Computed values

PbO2 (space group Pnma) by r2SCAN meta-GGA → lattice constant a 8.101 Å, lattice constant b 3.521 Å, lattice constant c 5.643 Å
SrMg4AgZn2 (space group R-3m) by GGA-PBEsol → lattice constant a 4.645 Å, lattice constant c 28.76 Å
orthorhombic Cl2OOs (space group Immm) by r2SCAN+D3(BJ) → lattice constant a 3.595 Å, lattice constant c 11.05 Å, density 6.258 g/cm³, mean distance to the nearest neighbour 2.121 Å, mean distance from Cl to its 2 nearest neighbours 2.392 Å; vs experiment: a = 3.575 Å (on the paper's own axes)
Co6PdNi (space group P3m1), Cu substituting for Co (site 5 of 6), 16.7% Cu by r2SCAN meta-GGA → lattice constant a 2.538 Å, lattice constant c 16.41 Å, mean distance from the doped site to its 12 nearest neighbours 2.537 Å, change in volume per atom 1.234 %
hexagonal Ge6Mn6Sm (space group P6/mmm), aluminum substituting for germanium (site 2 of 3), 1 in 18 by GGA-PBEsol → lattice constant a 5.094 Å, lattice constant c 8.091 Å, mean distance from the doped site to its 6 nearest neighbours 2.523 Å, change in volume per atom 0.031 %
orthorhombic O4SiSn (space group Cmmm), vanadium substituting for tin, 1 in 4 by HSE06 hybrid DFT → lattice constant a 6.212 Å, lattice constant b 6.352 Å, lattice constant c 2.895 Å, mean distance from the doped site to its 6 nearest neighbours 1.929 Å, change in volume per atom -2.783 %
tetragonal Cs3O4Pt (space group I4/mmm), nitrogen substituting for oxygen, 1 in 16 by r2SCAN meta-GGA → lattice constant a 6.829 Å, lattice constant c 7.796 Å, mean distance from the doped site to its nearest neighbour 1.725 Å, change in volume per atom 0.465 %
SnGe3 (space group R-3m) by r2SCAN meta-GGA → lattice constant a 4.181 Å, lattice constant c 40.96 Å
4H-silver (space group P6_3/mmc), zirconium substitutional (site 1 of 2), 1 in 36 by GGA-PBEsol → lattice constant a 2.878 Å, lattice constant c 9.377 Å, mean distance from the doped site to its 12 nearest neighbours 2.891 Å, change in volume per atom 0.728 %
Ca2CuFeO3S, (100) film, about 8 Å thick by GGA-PBEsol → lattice constant a 3.746 Å, lattice constant b 14.78 Å, mean distance to the nearest neighbour 2.074 Å, height between the outermost atoms 6.350 Å
L10 AuCu, calcium substituting for copper, 1 in 16 by r2SCAN meta-GGA → lattice constant a 2.857 Å, lattice constant c 3.670 Å, mean distance from the doped site to its 12 nearest neighbours 2.869 Å, change in volume per atom 3.127 %
Cd4S3Se (space group Pm) by r2SCAN meta-GGA → lattice constant a 6.846 Å, lattice constant b 4.205 Å, lattice constant c 7.287 Å